DFT results

When TeTi3 (Pm-3n, cubic) (+2% uniaxial strain along [001], other dimensions held) is calculated with HSE06, the calculated band gap is 0.00 eV. When NdCuIn3 (I4mm) is calculated with PBEsol+SOC, the net magnetic moment is 0.69 μB per atom. We ran GGA-PBEsol on RhPtNiGa (F-43m) (+1.5% biaxial strain in the (110) plane) and found that its orbital moment of the most magnetic element is 0.045 μB, its energy relative to the unstrained cell is 6.036 meV/atom and its mean in-plane stress, positive in tension is 4.857 GPa. When AlFeGa (I4mm, tetragonal) (at 4 GPa) is calculated with PBE0, the calculated smallest direct gap is 2.161 eV. We ran MACE-MPA-0 (machine-learned potential) on CoNb4Pt3Si4 (Pm, monoclinic) and found that its formation energy is -0.81 eV per atom. When p-chloranil (C6Cl4O2) (at 3 GPa) is calculated with rVV10 (remark: without LO-TO splitting), the highest zone-center phonon frequency is 1634 cm⁻¹. In the lab, C6Cl4O2 (P21/c) at ambient pressure shows a highest zone-centre phonon of 1690 cm⁻¹ (powder, FTIR absorption). When HgIr7 (Fm-3m, cubic) (on the lattice of Ir7In) is calculated with PET-OMAD-S (machine-learned potential), the bulk modulus is 302 GPa. We ran PET-OMat-S (machine-learned potential) on LiHfIrSn (F-43m) (remark: without LO-TO splitting) and found that its highest zone-center phonon frequency is 366 cm⁻¹. We ran SCAN on silver disilicate (P2/c, monoclinic) and found that its refractive index at 589 nm is 2.464, its refractive index at 193 nm is 1.873 and its extinction coefficient at 193 nm is 0.956. We ran HLE16 on Al2LuO6Y (P-3m1, trigonal) and found that its calculated band gap is 5.18 eV. We ran CHGNet 0.3.0 (machine-learned potential) on AlFe14Sn (Cmmm, orthorhombic) (+2% biaxial strain in the (010) plane) and found that its energy relative to the unstrained cell is 5.778 meV/atom and its mean in-plane stress, positive in tension is 3.702 GPa. We ran r²SCAN on Sn4Se3S (C2) and found that its density is 5.544 g/cm³, its mean distance to the nearest neighbour is 2.852 Å, its lattice constant a is 5.395 Å, its lattice constant b is 15.21 Å, its lattice constant c is 5.431 Å and its β of the conventional cell is 90.31 °.